First-principles data

compound, symmetry, system, experimental value, functional, result
O1 Zn1, -, "(10-10) surface, thickness t = 11.4 Å", ionisation energy = 7.82 eV ((10-10) face), DFT (PBE), ionization potential 5.83 eV
tetragonal ordered Mg0.8Cd0.2Ag, "P4/mmm, No. 123", "In dopant on a Mg site (In_Mg) (site 1 of 2), with 6.25% indium", -, DFT (PBE), density of states within about 0.4 eV of the Fermi level 0.265 states/eV per atom